orthorhombic TcP₃ (Pnma), (010) slab, 4.6 Å film
functional: HSE06
remark: doubtful: it includes the strain energy of another functional's geometry
surface energy: 1.6 J m⁻²

Cr4BiSe8 (R-3m), Al substituting for Cr (site 1 of 2), 1 in 8
functional: LDA
remark: doubtful: it includes the strain energy of another functional's geometry
substitution energy E_sub: -1.2 eV

SrZnSb2 (P4/nmm), neutral Sb-on-Zn antisite, 32-atom cell, from the pure elements
functional: r2SCAN
E_form: 2.4 eV

YHg3 (P63/mmc), Ag substituting for Hg, 1 in 18
functional: HISS
DOS near E_F (about ±0.4 eV): 0.417 states/eV per atom

rhombohedral Al₃InP₃Sb (R3m), point defect Mg_Al (next to 4 P), 1 in 12
functional: optPBE-vdW
substitution energy E_sub: 0.1 eV

tetragonal InRu₂Ta (P4/mmm), point defect Ge_In, 1 in 8
functional: HSE06
remark: doubtful: the moment doesn't fit the electron count, so bands are partly filled on this k-mesh
calculated electronic gap between occupied and empty levels: 0.000 eV
total spin magnetic moment of the cell: 1.5 Bohr magnetons
maximum spin magnetic moment on a single atom: 0.142 Bohr magnetons

tetragonal Al₄AgNi₂Co (P4/mmm), point defect V_Co⁰, 32-atom cell
functional: HSE06
remark: doubtful
total spin magnetic moment of the cell: 5.463 Bohr magnetons

tetragonal Ga₃NiRh₂ (P4/mmm)
functional: MACE-MPA-0 (machine-learned potential)
ΔE_f: -0.6 eV atom⁻¹

cubic ScCs₃F₆ (Fm-3m)
functional: HSE06
mean atomic volume: 23 A^3/atom

monoclinic WAs₂ (C2/m)
functional: r2SCAN
unit cell dimension a: 9.078 angstrom
b-axis length: 3.349 angstrom
length of lattice vector c: 7.712 angstrom
experimental value: a = 9.085, b = 3.318, c = 7.69 Å (powder, X-ray diffraction, on the paper's own axes)

tetragonal AgPt₂Mn (P4/mmm), point defect Pt_Ag⁰, 32-atom cell, from the pure elements
functional: r²SCAN+rVV10
remark: doubtful: it includes the strain energy of another functional's geometry
E_form: 0.0 eV

tetragonal Zn₄Cr (I4/m), (110) slab, 4.2 Å film
functional: HSE06
calculated bandgap: 0.0 eV

monoclinic In₂Ba₂O₅ (C2/m), (001) slab, 11.9 Å film
functional: MACE-MPA-0+D3(BJ) (machine-learned potential)
surface energy: 1.2 J m⁻²

triclinic IrLi₂I₃Br₃ (P1)
functional: r²SCAN+D3(BJ)
mean atomic volume: 28 A^3/atom

orthorhombic ordered Ta₀.₉₃₇₅Nb₀.₀₆₂₅ (Cmmm), point defect Ti_Ta (site 2 of 7), 1 in 45
functional: r2SCAN
DOS near E_F (about ±0.4 eV): 1.311 states/eV per atom

orthorhombic LaPS (Pnma)
functional: PBE0
calculated bandgap: 1.3 eV